- orthorhombic Sn8PtPd (C222, No. 21): LAK (remark: doubtful: it includes the strain energy of another functional's geometry) energy relative to the composition-weighted average of PtSn4 and PdSn4 in their Ccce forms 3.382 meV atom⁻¹
- orthorhombic AlIn2BSb4 (Pmm2, No. 25): r2SCAN unit cell dimension a 4.299 Å, cell parameter along the b axis 8.651 Å, unit-cell parameter c 6.241 Å, mass per unit volume 5.397 g/cm3, average nearest-neighbor distance ⟨dNN⟩ 2.540 Å, mean nearest-neighbour distance of Sb 2.444 Å
- rhombohedral GeS (germanium monosulfide) (R3m, No. 160), neutral Vac_S defect, Ge-rich environment, 32 atoms per supercell: PBEsol (remark: doubtful) ΔEf 1.4 eV
- tetragonal TaSi2 (tantalum disilicide) (I4/mmm, No. 139), (0 0 1) surface plane, 8.2 Å thick film: PBE density of states within about 0.2 eV of the Fermi energy 0.382 states/eV per atom
- RbBH4, (001) film, about 10 Å thick (on the ordered crystal's own axes): HSE06 ionization potential 7.4 eV
- monoclinic SnGe2Sb6S3Te9 (Cm, No. 8): rVV10 energy relative to the composition-weighted average of GeSb2STe3 and SnSb2STe3 in their R3m forms 0.020 meV atom⁻¹
- monoclinic Ni4SiGe3 (Pm, No. 6), neutral Vac_Ni defect (site 4 of 4), 32-atom cell, chemical potentials of the pure elements: r2SCAN (remark: doubtful: it includes the strain energy of another functional's geometry) ΔEf 1.3 eV
- 2H-zinc selenide, (11-20) surface plane, 6.0 Å thick film: PBEsol ionization potential 5.9 eV [expt.: ZnSe (F-43m): ionisation energy = 6.82 eV (vacuum-cleaved surface)]
- rhombohedral ZnMgSiGeO6 (R3, No. 146): PBE+D3 (remark: doubtful) hole effective mass mh* harmonically averaged over directions 2.268 m0
- Rh5PtB6 (R32): PBEsol density of states within about 0.4 eV of the Fermi energy 0.231 states/eV per atom
- CoNiGeSi (Pmc21): PBEsol ΔEf -0.5 eV per atom
- 4H-silicon carbide, B_C defect (site 2 of 2), (0001)-oriented, in-plane biaxial strain of -1%, 1 of 16 sites doped: PBE unit cell dimension a 3.063 Å, unit-cell parameter c 10.24 Å, average distance from the dopant site to its 4 nearest neighbors 1.940 Å, ΔV/V (per-atom volumes) 0.905 %
- rhombohedral InGaZnO4 (IGZO) (R3m, No. 160): PBEsol+D3(BJ) computed widest band gap in the vicinity of the Fermi level 1.158 eV, computed HOMO-LUMO gap 1.158 eV [expt.: InGaZnO4 (R-3m): band gap = 3.27 eV (powder, optical gap)]
- trigonal CuNiSb2 (P-3m1, No. 164), Al_Ni defect, dopant: Al, 16.7%: r2SCAN density of states within about 0.4 eV of the Fermi energy 0.394 states/eV per atom
- monoclinic PtSnS3Se (Pm, No. 6), two-dimensional (2D) nanosheet, 1-layer: PET-OMAD-S+D3(BJ) (machine-learned potential) energy of cleavage 0.7 J m-2
- zinc-blende GaSb (F-43m): PET-OMAD-S (machine-learned potential) incompressibility 48 GPa [expt.: bulk modulus = 56.3 GPa (zincblende)]
- hexagonal diamond tin (P63/mmc, No. 194), (0001) surface plane, d_slab = 11.3 Å, hydrogen termination: PBEsol distance between the slab's top and bottom atomic planes, not counting H 8.396 Å, d_min (non-H atoms only) 2.809 Å
- monoclinic H2Mg2SiO5 (Cm, No. 8), neutral Vac_H defect (site 1 of 2), calculated in a cell of 40 atoms: LDA (remark: doubtful: a label or description may not fit the structure that was computed) largest local spin magnetic moment μ_spin 0.249 Bohr magnetons
- hexagonal Pd2ThH2 (P6/mmm, No. 191): MACE-MPA-0 (machine-learned potential) ΔEf -0.6 eV per atom
- Y2C2IBr, two-dimensional (2D) nanosheet: PBE unit cell dimension a 3.845 Å, cell parameter along the b axis 7.164 Å, height difference Δz between the highest and lowest atoms 6.808 Å
- trigonal Zr3S2Se4 (P-3m1, No. 164), neutral Se_Zr defect (next to 6 Se), 36-atom cell, chemical potentials of the pure elements: r2SCAN+D3(BJ) ΔEf 5.7 eV
- orthorhombic TiO2 (titanium dioxide) (Pnma, No. 62): PBEsol ΔEf -3.1 eV per atom [expt.: TiO2 (phase not stated): formation enthalpy = -224.6 kcal/mol]
- InGaAlAs3 (Pmm2), Cd substituting for In, 1 in 4: PBEsol+D3(BJ) (remark: doubtful) net magnetic moment of the simulation cell (spin only) 0.101 Bohr magnetons, largest local spin magnetic moment μ_spin 0.018 Bohr magnetons
- Ge2Sb2Se5 (Cm): LDA closest atom–atom distance 2.559 Å
- orthorhombic Mo2Hf2CN (Cmmm, No. 65), (1 0 0) surface plane, 3.5 Å thick film: PBE (remark: doubtful: it includes the strain energy of another functional's geometry) surface energy 2.2 J m-2
- WC-type molybdenum phosphide, (11-20) surface plane, 9.6 Å thick film: PET-OMAD-S (machine-learned potential) surface energy 2.5 J m-2
- C54 TiGe2 (Fddd), (100) surface, 6.2 Å film: PBE surface energy 1.5 J m-2
- FePt, (110) slab, thickness ~8 Å, Mn replacing the outermost Fe atoms: PBEsol workfunction 4.8 eV
- orthorhombic CoFe3 (Cmmm, No. 65), (0 1 0) surface plane, 8.1 Å thick film: PBE surface energy 2.3 J m-2
- 2H-tungsten disulfide, As_S defect, (0001)-oriented, in-plane biaxial strain of +2.4%, 1 of 16 sites doped: GFN1-xTB (tight binding) computed widest band gap in the vicinity of the Fermi level 0.703 eV, computed HOMO-LUMO gap 0.000 eV [expt.: undoped WS2 (2H, P63/mmc): band gap = 1.4 eV (bulk, indirect)]
- rhombohedral NiCoGe2Si2 (R3m, No. 160), Pd_Co defect, 1 out of 4: RPBE (remark: doubtful) substitution energy E_sub 0.5 eV
- trigonal In2SeS (P-3m1, No. 164), two-dimensional (2D) nanosheet, 3L: PBE+D3 computed Eg 0.9 eV